Experimentally, Rb2PdC2 (P-3m1) has a = 5.36 Å (295 K, synchrotron powder diffraction).
Task: estimate the GGA-PBEsol result for Rb2PdC2 [P-3m1].
Answer: ρ_calc 3.874 g/cm³, mean distance to the closest neighbouring atom 2.155 Å, a-axis lattice constant 5.339 Å, cell length c 5.233 Å and mean bond length between the Rb site and its 12 nearest neighbours 3.489 Å